r²SCAN+rVV10 shifted to the HSE06 gap gives RbCu2TaSe4 (Ama2) a refractive index along the a axis at 589 nm of 2.64, a refractive index for 589 nm light polarised parallel to the b-axis of 2.63 and a refractive index nc at 589 nm of 2.74. HSE gives trirutile-type manganese antimonate a largest sphere-integrated Mn moment magnitude of 4.20 Bohr magnetons. Measurements on MnSb2O6 (P321) find an ordered moment of 4.12 μB (for Mn, 6 K, neutron powder diffraction). r²SCAN predicts that AgMgSc (P-62m, hexagonal) has a shear elastic modulus of 19.8 GPa, an elastic modulus (E) of 54.1 GPa, a Poisson ratio of 0.37, a density of 4.73 g/cm³, a bulk modulus under hydrostatic loading of 68.4 GPa and a Ranganathan–Ostoja-Starzewski anisotropy index of 4.5. r²SCAN predicts that ZrIr4Zn2Sn (P4/mmm) has a ΔEf of -0.49 eV/atom. r²SCAN+rVV10 shifted to the HSE06 gap predicts that PaSrRb2Se4 (P2/m, monoclinic) has a n (λ = 589 nm, E at 38° to c) of 2.10, a refractive index for 589 nm light polarised parallel to the b-axis of 2.20 and a refractive index n at 20° from [100] (λ = 589 nm) of 2.23. r²SCAN predicts that PtZnBa3O6 (R-3c, rhombohedral) has a shear elastic modulus of 39.9 GPa, an elastic modulus (E) of 107 GPa, a Poisson ratio of 0.34, a density of 7.52 g/cm³, a bulk modulus under hydrostatic loading of 111 GPa and a Ranganathan–Ostoja-Starzewski anisotropy index of 1.2. r²SCAN predicts that BaIr2Ga2 (I4/mmm) has an atomic volume of 20.6 Å³ per atom. r²SCAN+rVV10 predicts that Ni5GeSe2 (I4/mmm, tetragonal) has a maximum ρλ over the transport axes of 231 ×10⁻¹⁶ Ω m². r²SCAN+rVV10 gives SrTlI3 (Cmcm, orthorhombic) a convex hull distance ΔE_hull of 11 meV per atom, a cohesive energy Ec of 3.19 eV/atom, a density of 5.31 g/cm³ and a spin-orbit-corrected formation energy per atom of -1.407 eV/atom. r²SCAN predicts that GaIn2Ti5 (I4/mmm, tetragonal) has a logarithmic derivative of the magnetic moment with respect to volume of 2.40 and a bulk modulus under hydrostatic loading of 105 GPa. r²SCAN predicts that Rh2NiNa2Se6 (C2/m, monoclinic) has a n(Ni 3d) per atom summed over filled states of 8.5, an occupied Ni 3d band center relative to the valence band maximum of -2.48 eV, a n(Rh 4d) per atom summed over filled states of 7.9, an occupied Rh 4d band center relative to the valence band maximum of -2.25 eV, a n(Se 4p) per atom summed over filled states of 4.5 and an occupied Se 4p band center relative to the valence band maximum of -2.96 eV. r²SCAN+rVV10 predicts that UInTl2Te4 (P2/m, monoclinic) has a NN In–Te separation of 3.03 angstrom, a NN U–Te separation of 3.09 angstrom and a NN Tl–Te separation of 3.39 angstrom. r²SCAN+U predicts that MnMgF4 (C2/c, monoclinic) has a n(Mn 3d) per atom summed over filled states of 5.1, an occupied Mn 3d band center relative to the valence band maximum of -1.58 eV, a n(F 2p) per atom summed over filled states of 5.8 and an occupied F 2p band center relative to the valence band maximum of -4.15 eV. r²SCAN+rVV10 predicts that CeK2Br2Cl4 (C2/m, monoclinic) has a ΔEf of -2.18 eV/atom. r²SCAN gives CeBaTl2F8 (Pmmm, orthorhombic) a convex hull distance ΔE_hull of 25 meV per atom, a cohesive energy Ec of 4.79 eV/atom, a density of 6.15 g/cm³ and a spin-orbit-corrected formation energy per atom of -3.327 eV/atom. r²SCAN predicts that BaPtV2O8 (C2/m) has an effective mass of holes in the b direction of 1.2 m_e and a c-axis hole mass mh,c of 2.8 m_e.